Relaxed structures from a DFT study of BAs (F-43m) with S on 1.56% of the As sites (5.7×10²⁰ cm⁻³); periodic array of neutral dopants, at the undoped r2SCAN lattice

They can include metastable forms, forms that only their symmetry keeps from distorting, and reference structures, such as a clean host or a free molecule. Many lattices were held, and may come from another functional.

A doped cell (63 As, 64 B and 1 S atoms), relaxed in r2SCAN on the undoped crystal's lattice:
128
Lattice="0 9.5689 9.5689 9.5689 0 9.5689 9.5689 9.5689 0" pbc="T T T"
B 4.784 4.785 0
As 1.19 1.182 1.203
As 3.589 3.588 1.197
As 5.981 5.98 1.197
As 8.386 8.379 1.203
B 4.786 2.393 2.392
B 7.176 4.783 2.392
B 7.196 9.588 2.411
B 9.55 11.942 2.411
As 3.591 1.196 3.588
As 1.19 3.582 3.602
As 5.981 3.588 3.589
As 3.588 5.981 3.591
As 8.373 5.978 3.588
As 5.987 8.379 3.602
As 10.759 8.379 3.575
S 8.373 10.765 3.588
B 4.786 0 4.785
B 2.396 2.392 4.785
B 7.177 2.392 4.784
B 4.786 4.783 4.784
B 9.569 4.783 4.785
B 7.176 7.173 4.785
B 11.956 7.182 4.79
B 9.55 9.588 4.765
B 7.196 11.942 4.765
As 5.981 1.196 5.98
As 3.589 3.59 5.982
As 8.373 3.588 5.98
As 1.197 5.982 5.982
As 5.979 5.979 5.982
As 10.764 5.98 5.98
As 3.587 8.371 5.982
As 8.359 8.379 5.974
As 13.158 8.374 5.98
As 5.987 10.751 5.974
As 10.759 10.779 5.974
As 8.386 13.151 5.974
B 7.176 0 7.176
B 4.786 2.392 7.175
B 9.569 2.393 7.176
B 2.392 4.784 7.177
B 7.177 4.783 7.175
B 11.962 4.785 7.177
B 4.784 7.177 7.177
B 9.575 7.182 7.172
B 14.353 7.176 7.177
B 7.176 9.569 7.181
B 11.956 9.563 7.172
B 9.569 11.961 7.181
As 8.373 1.196 8.37
As 5.979 3.59 8.372
As 10.764 3.588 8.372
As 3.588 5.981 8.373
As 8.37 5.981 8.373
As 13.157 5.981 8.373
As 1.197 8.371 8.372
As 5.979 8.371 8.374
As 10.764 8.374 8.373
As 15.55 8.374 8.372
As 3.588 10.762 8.373
As 8.373 10.765 8.375
As 13.157 10.768 8.373
As 5.981 13.156 8.373
As 10.766 13.159 8.374
As 8.376 15.549 8.373
B 7.176 2.392 9.565
B 11.956 2.398 9.574
B 4.784 4.784 9.569
B 9.575 4.779 9.574
B 2.392 7.177 9.569
B 7.177 7.178 9.57
B 11.962 7.176 9.568
B 16.74 7.182 9.574
B 4.786 9.57 9.57
B 9.569 9.569 9.57
B 14.358 9.563 9.574
B 7.176 11.961 9.57
B 11.96 11.96 9.57
B 9.568 14.352 9.57
As 8.359 3.582 10.771
As 5.979 5.982 10.764
As 10.764 5.981 10.766
As 3.589 8.371 10.764
As 8.373 8.374 10.766
As 13.157 8.374 10.766
As 5.981 10.765 10.766
As 10.764 10.765 10.766
As 15.556 10.779 10.771
As 8.373 13.156 10.766
As 13.156 13.159 10.764
As 10.766 15.548 10.764
B 7.176 4.788 11.961
B 11.956 4.779 11.955
B 4.786 7.178 11.962
B 9.569 7.178 11.961
B 14.358 7.182 11.955
B 2.396 9.569 11.961
B 7.177 9.569 11.961
B 11.96 9.569 11.961
B 9.569 11.961 11.961
B 14.349 11.961 11.961
B 11.96 14.352 11.962
B 9.569 16.742 11.961
As 15.556 13.151 13.143
As 8.373 5.983 13.157
As 5.981 8.374 13.157
As 10.764 8.374 13.157
As 8.373 10.765 13.157
As 13.155 10.765 13.157
As 10.764 13.156 13.157
As 13.157 15.549 13.154
B 9.569 4.788 14.353
B 7.176 7.178 14.354
B 11.96 7.178 14.353
B 9.569 9.569 14.353
B 14.349 9.569 14.353
B 11.96 11.961 14.354
B 14.358 14.348 14.359
As 8.373 8.374 15.549
As 10.764 10.765 15.549
As 13.157 13.156 15.549
As 15.55 15.55 15.549
B 9.568 7.178 16.744
B 11.96 9.57 16.744
B 14.358 11.967 16.741
B 16.74 14.348 16.741
B 9.569 9.569 19.134
